Compound; Symmetry; Theory; Result; observed
(01-12)-oriented Sc3ON surface; R-3; r2SCAN; surface formation energy 1.40 J/m2; -
Hg2GeSe4; P-42m; r2SCAN+rVV10; volume per atom 27.4 A^3/atom; Hg2GeSe4 (I-4): volume = 25.93 Å³/atom (diffraction)
Ca2ThN2; R-3m; r2SCAN+rVV10; reflectance contrast between polarisations at 1064 nm 36 points; -
NiGaO3; P-1; r2SCAN+U; "maximum atomic magnetic moment μ_max 1.03 μB; saturation magnetization 0.00 T; energetic preference for ferromagnetism over the lowest-lying alternative ordering -3 meV per magnetic atom"; -
CaB2C14; Cmm2; r2SCAN, quasi-harmonic to first order; "direction-averaged linear expansion coefficient αL(300 K) computed with the r2SCAN functional 0.0 ppm/°C; average linear thermal expansion coefficient from 300 to 1000 K calculated with r2SCAN 2.1 ppm/°C; thermodynamic Gruneisen parameter γth at T = 300 K from the r2SCAN meta-GGA 0.00; thermal pressure coefficient αK_T at 300 K calculated with r²SCAN 0.00 MPa/K"; -
Nd2Be2O5; C2/c; r2SCAN; mass per unit volume 6.50 g/cm^3; -
ordered WGe0.25Si1.75; P4mm; r2SCAN; "spin polarization of the current (negative for minority spin) 0.00 %; ωp,min over all directions 2.60 eV; plasma frequency maximized over polarization directions 2.85 eV; ρλ product 52.5 10⁻¹⁶ Ω m²; ρλ along the best axis 47.2 10⁻¹⁶ Ω m²; resistivity–mean free path product along the least favorable axis 55.6 10⁻¹⁶ Ω m²"; -
MgSi(BO3)2; R-3; r2SCAN; "mass per unit volume 3.45 g/cm^3; E_hull (compound itself excluded from the hull) 61 meV atom⁻¹; E_coh 6.36 eV per atom"; -
2H-LiNbSe2; P63/mmc; HSE06; calculated lowest direct bandgap 1.70 eV; -
CuSiP2; I-42d; r2SCAN; "mass per unit volume 3.60 g/cm^3; E_hull (compound itself excluded from the hull) 68 meV atom⁻¹; E_coh 4.01 eV per atom; N(EF) 0.59 per eV per atom"; -
NiAlGe; F-43m; r2SCAN; increase in Raman shift of the highest-energy Raman-allowed mode under a linear compression of 1% 17.1 cm-1; -
Mg4HgCd3Zn4As8; C2/c; r2SCAN; enthalpy of formation -0.36 eV per atom; -